Within HSE06, HfZr3Co4Pd4In4 in P-43m is found to have a magnetization M of 0.47 μB per atom.
Within MS-PBEl, Co2PdGeSi2 in P4/mmm is found to have a magnetization M of 0.26 μB per atom.
Fe2MnNi2Pt in No. 99 ((001) plane strained biaxially by +2%) was studied in SCAN+rVV10 (remark: doubtful), where its magnetization M equals 0.00 μB per atom.
Ba2HO3V in No. 71 was studied in r²SCAN, where its magnetization M equals 0.00 μB per atom.
H2VO3 in C2/c (spins ferromagnetic) was studied in HSE06+D3(BJ), where its magnetization M equals 0.17 μB per atom.
Measurements on Co2FeGe (Fm-3m) find a saturation moment per atom of 1.385 μB (full-Heusler). Within PBEsol+SOC, Heusler Co2FeGe is found to have a magnetization M of 1.34 μB per atom.
N4V3Zr in No. 65 was studied in revTPSS (remark: doubtful), where its magnetization M equals 0.18 μB per atom.
Co4CuPd in No. 174 (ε = +1.6% along [11-20], all other strain components zero) was studied in GGA-PBEsol, where its magnetization M equals 1.20 μB per atom.
Within HSE06, PtSe8Sn2V in No. 156 (ε = +1.6% along [0001], all other strain components zero) is found to have a magnetization M of 0.09 μB per atom.
MnO8PbSb2 in No. 65 was studied in GGA-PBEsol, where its magnetization M equals 0.29 μB per atom.
Within LDA+U, wolframite-type MoNiO4 in No. 13 ((001) plane strained biaxially by -3%) is found to have a magnetization M of 0.33 μB per atom.
CsSe2Ti in No. 15 ((100) plane strained biaxially by -1%) was studied in r²SCAN, where its magnetization M equals 0.25 μB per atom.
Within r2SCAN+rVV10, IrSi4O10 in P4/ncc is found to have a magnetization M of 0.20 μB per atom.
Co3Cu5Pt4 in No. 156 (under uniaxial strain of -1.5% in the [11-20] direction) was studied in r²SCAN, where its magnetization M equals 0.51 μB per atom.
Within MVS, Fe4NiPt in No. 65 ((001) plane strained biaxially by -0.8%) is found to have a magnetization M of 2.09 μB per atom.
LiO6Ti3 in No. 8 was studied in MS-B86bl, where its magnetization M equals 0.10 μB per atom.